Calculated properties

anatase HfO2 (I41/amd), no spin by r²SCAN => theoretical band gap 5.02 eV; vs experimental value: HfO2 (phase not stated): band gap = 5.68 eV (approximate value)
AuAgBa (#187) by r²SCAN => theoretical band gap 0.00 eV
YCuTe2 (P3m1) by DD-r2SCANH with spin-orbit coupling => theoretical band gap 0.89 eV; vs experimental value: YCuTe2 (low-temperature trigonal, P-3m1): band gap = 0.6 eV (ceramic)
tetragonal lanthanum oxide chloride (#129) by HSE => theoretical band gap 5.68 eV
ZrCu (P21/m) by r²SCAN => theoretical band gap 0.00 eV
NaSmC2O6 (#148) by HSE (remark: 4f levels left out) => theoretical band gap 6.40 eV
CuZn2GaS4 (I-4) by DD-r2SCANH with spin-orbit coupling => theoretical band gap 2.80 eV
WAlBeN3 (#156) by r²SCAN => theoretical band gap 1.22 eV
Na5C2N7 (#139), start: r²SCAN by GW (G0W0 from r2SCAN) => theoretical band gap 5.55 eV
yttrium carbonate fluoride (Y(CO3)F) (#190) by r²SCAN => theoretical band gap 5.33 eV
YGe2 (P6/mmm) by GGA-PBE => theoretical band gap 0.00 eV; vs experimental value: YGe2 (phase not stated): band gap = 0 eV (a metal, no gap)
Li3TaS4 (I-42m) by HSE => theoretical band gap 3.81 eV